- Sr4Zn3Si5 (space group P-6m2): DFT-r2SCAN volume 24 Å3/atom
- Cr5Si (space group Cmmm): DFT-r2SCAN volume 12 Å3/atom
- tetradymite (Bi2Te2S) (space group R-3m): rev-vdW-DF2 volume 32 Å3/atom; vs experiment: volume = 32.48 Å³/atom (diffraction)
- BiCuTe2 (space group Pnma): r²SCAN+rVV10 volume 30 Å3/atom
- strontium nickel molybdate (space group I4/m): r²SCAN+U volume 12 Å3/atom; vs experiment: volume = 12.16 Å³/atom (diffraction)
- ScAlCO (space group P6_3mc): DFT-r2SCAN volume 12 Å3/atom; vs experiment: ScAlCO (R-3m): volume = 11.55 Å³/atom (293 K, diffraction)
- zinc blende aluminum phosphide (space group F-43m): vdW-DF3-opt2 volume 21 Å3/atom
- MgFeGaO4 (space group Imma): DFT-r2SCAN volume 11 Å3/atom
- La4Te7 (space group P-4b2): r²SCAN+rVV10 volume 34 Å3/atom
- MgZn2-type TmRu2: DFT-r2SCAN volume 17 Å3/atom
- MnCo5Al4 (space group R-3m): DFT-r2SCAN volume 11 Å3/atom
- Na2ZrN2 (space group P-3m1): rev-vdW-DF2 volume 17 Å3/atom